Calculated properties

Li<sub>2</sub>O (space group #225)
functional: LDA
K<sub>0</sub>: 86 GPa
observed: bulk modulus = 90 GPa (anti-fluorite)

Ti<sub>3</sub>Nb<sub>2</sub>V<sub>2</sub>N<sub>7</sub> (space group #160), +2.25% biaxial strain in the (0001) plane
functional: r2SCAN
length of lattice vector a: 3.065 angstrom
length of lattice vector c: 50.82 angstrom
D<sub>calc</sub>: 6.376 g/cm3
nearest-neighbor distance averaged over all atoms: 2.119 angstrom
shortest V nearest-neighbour distance: 2.044 angstrom
maximum first-shell bond length around vanadium: 2.157 angstrom

Mn<sub>2</sub>N (space group #58), +1% biaxial strain in the (001) plane
functional: PET-OMat-S (machine-learned potential)
V/N: 9.9 Å^3/atom

Hf<sub>4</sub>Se<sub>5</sub>S<sub>3</sub> (space group #6), Pm order with 33% unlike pairs
functional: rVV10
calculated minimum direct band gap: 0.548 eV

Hf<sub>4</sub>NiGa (space group #124)
functional: SevenNet-0 (machine-learned potential)
V/N: 18.9 Å^3/atom

PbMn<sub>2</sub>Cl<sub>6</sub> (space group #162), +2% uniaxial strain along [0001]
functional: r2SCAN+SOC
total magnetic moment per atom: 1.11 μB per atom

MgV<sub>5</sub>O<sub>12</sub> (space group #5), +2% uniaxial strain along [100]
functional: HSE12s
total magnetic moment per atom: 0.17 μB per atom

Ge5Si2 (space group R3m), at 3 GPa
functional: LAK
electron effective mass: 0.28 m_e

CoPdPt<sub>6</sub>Ge<sub>4</sub> (space group #6)
functional: SevenNet-0 (machine-learned potential)
remark: doubtful: it relaxed to a cell whose proportions differ from the given one's by over 8%
enthalpy of formation: -0.38 eV per atom

NbMo<sub>4</sub> (space group #12)
functional: PBEsol
DOS within ~0.2 eV of E<sub>F</sub>: 0.525 states/eV per atom

C<sub>2</sub>H<sub>2</sub>Cl<sub>4</sub> (space group #14)
functional: PBEsol+D3(BJ)
remark: doubtful
m<sub>h</sub>* (harmonic average over directions): 3.161 m_e

Zr<sub>3</sub>Se (space group #63), +4.5% uniaxial strain along [010]
functional: MACE-MPA-0 (machine-learned potential)
E<sub>strained</sub> − E<sub>unstrained</sub>: 14.22 meV atom⁻¹
uniaxial stress σ (positive in tension): 4.469 GPa

Ga2SSeTe (space group No. 6)
functional: PET-OMat-S+D3(BJ) (machine-learned potential)
lowest Γ-point phonon frequency excluding acoustic modes (imaginary reported as negative): 19.83 cm^-1

Hf2Cu2GeSiAs2 (space group P-4m2)
functional: PET-OMat-S (machine-learned potential)
arithmetic mean of the Voigt and Reuss shear moduli: 61.98 GPa
Hill Young's modulus E<sub>H</sub>: 158.8 GPa
single-crystal elastic constant C11: 216.4 GPa
single-crystal elastic constant C12: 84.05 GPa
single-crystal elastic constant C13: 87.70 GPa
single-crystal elastic constant C33: 152.5 GPa

SnGeS<sub>3</sub>, 2D sheet
functional: SCAN
electron affinity χ: 3.64 eV

Li<sub>7</sub>Mg<sub>5</sub>Ni<sub>4</sub>Ag<sub>2</sub> (space group #8)
functional: HSE06
DOS within ~0.4 eV of E<sub>F</sub>: 0.316 states/eV per atom

FeCo<sub>2</sub>Pt<sub>5</sub> (space group #38)
functional: EAM (force field)
V/N: 13.4 Å^3/atom

InGe<sub>2</sub>Te<sub>3</sub> (space group #71), -1.5% biaxial strain in the (001) plane
functional: r2SCAN
length of lattice vector a: 4.223 angstrom
b: 5.917 angstrom
length of lattice vector c: 13.19 angstrom
D<sub>calc</sub>: 6.478 g/cm3
nearest-neighbor distance averaged over all atoms: 2.949 angstrom
shortest Ge nearest-neighbour distance: 2.944 angstrom

Ti<sub>3</sub>Co<sub>7</sub> (space group #12), at 2.5 GPa
functional: r2SCAN
length of lattice vector a: 13.01 angstrom
b: 3.589 angstrom
length of lattice vector c: 4.997 angstrom
D<sub>calc</sub>: 8.151 g/cm3
nearest-neighbor distance averaged over all atoms: 2.436 angstrom
shortest Ti nearest-neighbour distance: 2.380 angstrom

TiWAs (space group #189)
functional: MACE-MPA-0 (machine-learned potential)
enthalpy of formation: -0.38 eV per atom

InBi (space group #129), -1.2% biaxial strain in the (100) plane
functional: PBEsol
V/N: 28.9 Å^3/atom
observed: unstrained InBi (P4/nmm): volume = 29.88 Å³/atom (diffraction)

CoNiSe3 (space group R-3)
functional: optB88-vdW
V/N: 17.3 Å^3/atom

BaAg<sub>2</sub>IrF<sub>8</sub> (space group #10)
functional: PBEsol
V/N: 15.2 Å^3/atom

AgLiMnAsTe<sub>4</sub> (space group #82)
functional: r2SCAN
enthalpy of formation: -0.33 eV per atom

MnRh<sub>2</sub>Ga (space group #225), spins parallel
functional: LDA
maximum local spin moment: 3.300 μ_B

SiTe<sub>2</sub> (space group #205), -0.8% uniaxial strain along [111]
functional: HSE06
calculated band-gap energy: 0.00 eV

otavite (CdCO<sub>3</sub>)
functional: PBEsol
lowest Γ-point phonon frequency excluding acoustic modes (imaginary reported as negative): 90.16 cm^-1
mean high-frequency relative permittivity: 3.387
orientationally averaged refractive index in the long-wavelength limit: 1.840
signed birefringence (n<sub>ε</sub> − n<sub>ω</sub>): -0.256
observed: refractive index = 1.83 (at 589 nm, in the basal plane, tabulated mineral optical data)

Cs<sub>3</sub>H<sub>2</sub>F (space group #71)
functional: PBEsol
remark: without LO-TO splitting
highest phonon wavenumber at q = 0 (without LO–TO splitting): 616 cm^-1

Cu<sub>2</sub>TiSe<sub>2</sub>Te (space group #44), -1.5% biaxial strain in the (001) plane
functional: r2SCAN
m<sub>h</sub>* (harmonic average over directions): 0.534 m_e
E<sub>strained</sub> − E<sub>unstrained</sub>: 2.127 meV atom⁻¹
mean in-plane stress σ<sub>∥</sub> (positive = tensile): -0.929 GPa

La<sub>3</sub>TiAl<sub>2</sub>O<sub>9</sub> (space group #164), +3% biaxial strain in the (11-20) plane, other dimensions held
functional: PBEsol
DOS within ~0.4 eV of E<sub>F</sub>: 0.339 states/eV per atom
degree of spin polarisation around E<sub>F</sub>: 47.52 %
maximum local spin moment: 0.601 μ_B
E<sub>strained</sub> − E<sub>unstrained</sub>: 25.45 meV atom⁻¹
mean in-plane stress σ<sub>∥</sub> (positive = tensile): 11.77 GPa

Sr4ZnSi3 (space group Pmm2)
functional: MACE-MPA-0 (machine-learned potential)
arithmetic mean of the Voigt and Reuss shear moduli: 24.83 GPa
Hill Young's modulus E<sub>H</sub>: 61.69 GPa
ν<sub>VRH</sub>: 0.242
polycrystalline longitudinal sound velocity: 4.485 km s⁻¹
transverse sound velocity v<sub>t</sub> of the polycrystalline aggregate: 2.615 km s⁻¹
elastic Debye temperature θ<sub>D</sub>: 282.4 K

Sr2PI (space group R-3m), on the lattice of Sr2AsI
functional: r2SCAN
remark: doubtful
m<sub>h</sub>* (harmonic average over directions): 0.877 m_e